Simulation summary

PBEsol predicts that CaNi2Si2 [I4/mmm, tetragonal] has a density of states within about 0.2 eV of the Fermi level of 0.579 states/eV per atom, a shear modulus (Hill average) of 58.20 GPa, a Young's modulus (Hill average) of 149.4 GPa, an elastic constant C11 of 200.4 GPa, an elastic constant C12 of 52.46 GPa and an elastic constant C13 of 86.98 GPa.
PBEsol gives D022 titanium trialuminide (-1% uniaxial strain along [110]) a density of states within about 0.2 eV of the Fermi level of 0.422 states/eV per atom, a mean Fermi velocity of 4.706 10⁵ m/s, a Drude plasma energy (mean over directions) of 4.301 eV, a resistivity times mean free path, ρλ (mean over directions) of 14.23 10⁻¹⁶ Ω m², an energy relative to the unstrained cell of 1.374 meV/atom and a uniaxial stress, positive in tension of -2.825 GPa.
LDA (VWN) predicts that ScAg2 [I4/mmm, tetragonal] (on the lattice of ScCu2) has a density of states within about 0.2 eV of the Fermi level of 0.326 states/eV per atom and a mean Fermi velocity of 5.609 10⁵ m/s.
WC+SOC predicts that CaPt5 [P6/mmm, hexagonal] has a density of states within about 0.2 eV of the Fermi level of 0.594 states/eV per atom.
PBEsol gives rutile iridium oxide (-2.4% biaxial strain in the (001) plane) a density of states within about 0.2 eV of the Fermi level of 0.450 states/eV per atom, a Drude plasma energy (mean over directions) of 4.070 eV, a Drude plasma energy (in the basal plane) of 4.329 eV, a Drude plasma energy (along c) of 3.494 eV, a resistivity times mean free path, ρλ (mean over directions) of 11.57 10⁻¹⁶ Ω m² and a resistivity times mean free path, ρλ (in the basal plane) of 10.62 10⁻¹⁶ Ω m².
PBEsol gives fcc Ir [Fm-3m] (at 10 GPa) a density of states within about 0.2 eV of the Fermi level of 0.857 states/eV per atom, a mean Fermi velocity of 8.303 10⁵ m/s, a Drude plasma energy (mean over directions) of 11.00 eV and a resistivity times mean free path, ρλ (mean over directions) of 3.617 10⁻¹⁶ Ω m². Measurements on Ir (Fm-3m) find a product of resistivity and mean free path of 3.8 10⁻¹⁶ Ω m² (film, 295 K, by Fuchs' model, Fuchs-Sondheimer fit of resistivity against thickness).
revPBE predicts that W3Mo2 [I4/mmm, tetragonal] has a density of states within about 0.2 eV of the Fermi level of 0.509 states/eV per atom.
LDA+SOC predicts that VNbC [P3m1, trigonal] has a density of states within about 0.2 eV of the Fermi level of 0.624 states/eV per atom and a mean Fermi velocity of 2.304 10⁵ m/s.